Simulation summary

tetragonal Ir$_{4}$ScSr$_{2}$Ge$_{3}$ [P$\bar{4}$m2] by r2SCAN meta-GGA → lattice constant a 4.211 Å, lattice constant c 10.91 Å
In2Sb2TeS5 [Cm] by HSE06+D3(BJ) → mean electron effective mass 0.35 m_e
MgAg3Ga3 [R-3m], (10-11) surface, 12.6 Å film by r2SCAN+SOC → work function 4.38 eV
Al$_{3}$IrCa$_{3}$Si$_{2}$, slab cut parallel to the (10$\bar{1}$0) plane, thickness ≈ 12 Å, indices referred to the ordered cell, Sr substituted for the outermost Ca by BLYP → density of states within about 0.2 eV of the Fermi level 0.613 states/eV per atom
cubic Ti$_{2}$Gd$_{2}$O$_{7}$ [Fd$\bar{3}$m] by HSE06 hybrid DFT → calculated widest gap near the Fermi level 4.454 eV, calculated gap between filled and empty levels 4.454 eV, largest spin moment on one atom 6.839 μB; vs experimental value: band gap = 3.5 eV (cubic pyrochlore), ordered moment = 1.9 μB (pyrochlore, for Gd, 0.25 K, less ordered Gd sublattice (1/4 of sites), 4-k model, neutron diffraction)
tetragonal Ni$_{4}$Pd$_{4}$Rh [I4/mmm], (100) surface plane, 7.9 Å thick by HSE12 (remark: doubtful: the cells may be in different spin or electronic states, so their differences needn't come from the stated change) → work function 4.44 eV
trigonal Sn$_{2}$TiS$_{6}$ [P$\bar{3}$1m], freestanding sheet, number of layers: 1 by DFT-LDA → ionization energy 6.65 eV
Hf3S5Te [P3m1], Cl substituting for S (site 3 of 5), 1 in 20 by GAM (remark: doubtful: it includes the strain energy of another functional's geometry) → substitution energy 0.01 eV
hexagonal FeCa$_{6}$N$_{5}$ [P6$_{3}$/mcm] by HSE06 hybrid DFT → largest spin moment on one atom 2.601 μB
trigonal Co$_{3}$RhIr$_{2}$ [P3m1] by SOGGA → net magnetic moment 0.87 μB/atom
cubic SnRh$_{7}$ [Fm$\bar{3}$m], Sb$_{\mathrm{Sn}}$ defect, 1 out of 4 by HSE06 hybrid DFT → substitution energy -0.03 eV
triclinic Sn$_{8}$Pb$_{2}$Se$_{5}$Te$_{5}$ [P1], neutral V$_{\mathrm{Te}}$ defect (site 3 of 5), 40-atom host supercell, chemical potentials taken from the elemental phases by GGA-PBEsol → formation energy 2.06 eV
zircon-type ScVO4 [I41/amd], Li substituting for Sc, 1 in 6 by HSE06 hybrid DFT → calculated widest gap near the Fermi level 3.134 eV, calculated gap between filled and empty levels 0.385 eV, largest spin moment on one atom 0.430 μB; vs experimental value: undoped ScVO4 (I41/amd): optical gap = 3.49 eV (77 K, lowest band of the luminescence excitation spectrum)
monoclinic Ga$_{2}$In$_{2}$La$_{3}$ [C2/m], (010) surface plane, 4.1 Å thick by GGA-PBEsol → calculated band gap 0.00 eV
orthorhombic Co$_{2}$C [Pnnm] by DFT-LDA → density of states within about 0.4 eV of the Fermi level 1.056 states/eV per atom
rhombohedral Au$_{2}$Ca$_{4}$Ge [R$\bar{3}$m] by PET-OMat-S (machine-learned potential) → volume 27.3 Å³/atom
monoclinic HgTl$_{2}$Br$_{4}$ [C2/m], (001) surface plane, 7.7 Å thick by HSEsol → calculated smallest direct gap 3.425 eV
tetragonal AlIn$_{3}$Pd$_{4}$ [P4/mmm], (110) surface plane, 11.1 Å thick by HSE06 hybrid DFT → work function 4.58 eV
Pt3AuSb8 [R-3], (0001) surface, 11.3 Å film by GGA-PBEsol → density of states within about 0.2 eV of the Fermi level 0.459 states/eV per atom
trigonal NiCo$_{2}$VSi$_{5}$ [P3m1] by HSE06 hybrid DFT → calculated band gap 0.00 eV
tetragonal Cu$_{6}$Pd$_{2}$Au$_{3}$Pt [I4mm] by PET-OMat-S (machine-learned potential) → formation energy -0.11 eV/atom
orthorhombic MgCa$_{2}$S$_{3}$ [Immm] by GGA-PBEsol → formation energy -1.94 eV/atom
monoclinic PtPdRh$_{2}$O$_{4}$ [P2/m] by HSE06 hybrid DFT → density of states within about 0.4 eV of the Fermi level 0.085 states/eV per atom
trigonal Zr$_{3}$HfSb$_{2}$P$_{2}$ [P3m1], (11$\bar{2}$0) surface plane, 7.6 Å thick by r2SCAN meta-GGA → surface energy 1.59 J/m2